crystal, space group, method, volume [Å³ per atom], lab value
Mn3Si, Pmm2, r²SCAN, 13.0, Mn3Si (Fm-3m): volume = 11.67 Å³/atom (diffraction)
Y4GeAs3, Pm-3m, r²SCAN, 24.8, -
Fe2ScI8, C2/m, r2SCAN+U+rVV10, 38.5, -
MgV2O6, Amm2, r²SCAN, 14.8, MgV2O6 (C2/m): volume = 11.28 Å³/atom (diffraction)
Zr3Ru2Ag, P4/mmm, r²SCAN, 18.3, -
Sc3MnZn2, P4/mmm, r²SCAN, 18.8, -
La2MgNi3P4, P-4m2, r²SCAN, 16.5, -
BaZr2Bi2, I4/mmm, r2SCAN+rVV10, 31.2, -
Sr2V2O4(SeO3)3, P21/c, r²SCAN, 15.1, "volume = 15.11 Å³/atom (296 K, diffraction)"
Mg16PtAl12, Cm, r²SCAN, 19.3, -
Zr8Co2Pd, C2/m, r²SCAN, 20.1, -
NH4VP2O7, P21/c, r2SCAN+U, 10.0, -
Ca3SbP, Pmmn, r2SCAN+rVV10, 28.6, -
CaCoNiB2, I-4m2, r²SCAN, 12.2, -
TiW2Se2S4, P3m1, r2SCAN+rVV10, 19.8, -
Y2Ag3Au2, Cmmm, r²SCAN, 21.4, -
Ba5Mn5O14, Ama2, r2SCAN+U, 13.8, -
La5NiSn2, Pbam, r²SCAN, 31.8, -
Y4C2O, Imma, r²SCAN, 18.3, -
CaIrGa3, I4mm, r²SCAN, 19.2, -
YAu3Ga2, C2/m, r²SCAN, 19.3, -
Sc2Mg2Ru, I4/mmm, r²SCAN, 20.6, -
La3NiAl2O9, P-3m1, r2SCAN+U, 11.0, -
C10H14Cl2N4OZn, P-1, r2SCAN+rVV10, 10.3, -